Simulation summary

the Ca-Ru-Ni compound Ca₂RuNi₂ (Immm) was studied in HSE06, where its computed band gap equals 0.0 eV.

the rubidium sodium lithium telluride RbNaLi₂Te₂ (P4mm) was studied in r2SCAN, where its computed band gap equals 2.4 eV.

TlCdFCl₂ (P2₁/m) was studied in HSE06, where its computed band gap equals 4.6 eV.

Within mTASK, the magnesium arsenide MgAs₂ (I4₁22) is found to have a computed band gap of 2.0 eV.

the lithium zinc phosphide LiZnP (F-43m) was studied in r2SCAN, where its computed band gap equals 1.6 eV. Experiment gives it a band gap of 2.12 eV (95 K).

MgSnCu3Ag (R3m) was studied in PBEsol, where its computed band gap equals 0.0 eV.

Within rVV10, the Pt-Au-In compound PtAuIn (Imma) is found to have a computed band gap of 0.0 eV.

Sr4SbTe2Cl (I4/mmm) (+2.4% biaxial strain in the (100) plane) was studied in GLLB-SC, where its computed band gap equals 2.9 eV.

Within HSE06, the scandium titanium zinc carbide Sc₂TiZnC (P4/mmm) is found to have a computed band gap of 0.0 eV.

Within RS-DDH+SOC, PbIn₄P₄Se (R3m) (lattice fixed to that of CdIn₄P₄Se) is found to have a computed band gap of 0.9 eV.

Within M06-SX, the lanthanum gold germanide LaAuGe (P-6m2) is found to have a computed band gap of 0.0 eV.

Within vdW-DF-cx, the tantalum palladium ruthenium silicide Ta₂Pd₃Ru₃Si₄ (I4/mmm) is found to have a computed band gap of 0.0 eV.

Within HSE06, the Ti-W-Au compound Ti₂WAu (Ama2) is found to have a computed band gap of 0.0 eV.

Within M05-2X, InGa3Al2N6 (P3m1) is found to have a computed band gap of 5.4 eV.

Within HISS, CsKH₂S₂ (Pm) ((100) plane strained biaxially by -2%) is found to have a computed band gap of 4.7 eV.

ScBi₃Se₄Te₂ (Cm) was studied in rVV10, where its computed band gap equals 0.5 eV.

Within HSE06, the magnesium lead tin sulfide MgPb₂Sn₂S₅ (R3m) (remark: doubtful) is found to have a computed band gap of 0.4 eV.

Within HSE06, Mg₂GaSbN₄ (Pmn2₁) is found to have a computed band gap of 2.7 eV.

Within sX-LDA, BeCu₂SiTe₄ (I-42m) is found to have a computed band gap of 0.6 eV.

Within PBEsol, Zr2N (I41/amd) is found to have a computed band gap of 0.0 eV.

Within evGW@r2SCAN, Ag2NaIrH6 (Fm-3m) is found to have a computed band gap of 4.7 eV.

the sodium lithium sulfide NaLiS (P4₂/mmc) was studied in RS-DDH, where its computed band gap equals 4.9 eV.

Within HSE06, Pb2OSe (I-42d) is found to have a computed band gap of 0.7 eV.

Within r2SCAN, the W-Zn-Al compound WZnAl₂ (I-4m2) ((001) plane strained biaxially by -1%) is found to have a computed band gap of 0.0 eV.

the potassium rubidium thallium iodide KRbTlI₃ (C2/c) was studied in HSE06, where its computed band gap equals 4.1 eV.

Within B1WC, the scandium zirconium tantalum oxide ScZrTaO₆ (P4₂nm) ((001) plane strained biaxially by +2.4%) is found to have a computed band gap of 4.7 eV.

Within rVV10, Hg2AsI2 (P-1) (at 6 GPa) is found to have a computed band gap of 0.7 eV.

the Sc-Rh-Pt-In compound ScRhPtIn (I-4m2) was studied in PBEsol, where its computed band gap equals 0.0 eV.

Within DD-r2SCANH, the barium titanium niobium oxide BaTiNb₂O₈ (P-3m1) (uniaxial strain ∥ [11-20]: +3%) is found to have a computed band gap of 5.6 eV.

Within HSE06, the indium tin iodide In₂SnI₄ (C2/m) (under 0.5 GPa pressure) is found to have a computed band gap of 1.5 eV.

half-Heusler TiIrSb (F-43m) (uniaxial strain ∥ [110]: -1.2%) was studied in mBJ, where its computed band gap equals 1.1 eV. Measurements on unstrained TiIrSb (F-43m) find an optical gap of 2.4 eV (diffuse reflectance).

CdIn4P4Se (R3m) was studied in DD-r2SCANH+SOC, where its computed band gap equals 1.3 eV.